Simulation summary

In3GaAs4 in P-43m, cubic; DFT-LDA (remark: doubtful); theoretical Vickers hardness (Hv, empirical model): 3.270 GPa; polycrystalline P-wave velocity: 4.049 km s⁻¹; polycrystalline transverse sound velocity: 1.961 km s⁻¹; θD from the mean sound velocity: 220.6 K
MgAg2Au in Fm-3m, cubic; DFT (PBE); near-Fermi-level density of states (DOS, window half-width ≈ 0.2 eV): 0.302 states/eV per atom; Fermi velocity averaged over the Fermi surface: 12.30 10⁵ m/s
LuBa2Cu3O6 in P4/mmm, tetragonal; PET-OMat-S (machine-learned potential); mean atomic volume: 15 Å^3/atom [expt.: volume = 14.55 Å³/atom (diffraction)]
Sn3Si4Ge7 in R3m, rhombohedral, (0001) biaxial strain, ε∥ = +1.6%, ε⊥ = 0; DFT (PBE); strain energy: 5.362 meV per atom; average in-plane stress (tensile positive): 2.161 GPa
AuAg2Bi2 in Cmce, orthorhombic, (100) biaxial strain, ε = -2.4%; DFT (PBEsol) (remark: doubtful); near-Fermi-level density of states (DOS, window half-width ≈ 0.2 eV): 0.433 states/eV per atom
Cu12As4S13 in I-43m, cubic, (001) biaxial strain, ε = +1%; PET-OMAD-S (machine-learned potential); strain energy: 0.947 meV per atom; average in-plane stress (tensile positive): 0.872 GPa
Y3TlZnP4 in P-43m, cubic, (001) biaxial strain, ε = +0.8%; PET-OMAD-S (machine-learned potential); strain energy: 0.735 meV per atom; average in-plane stress (tensile positive): 0.510 GPa
In2SeS in R3m, rhombohedral, (0001) biaxial strain, ε = +1.5%; HSE06@PBE; calculated E_gap: 0.7 eV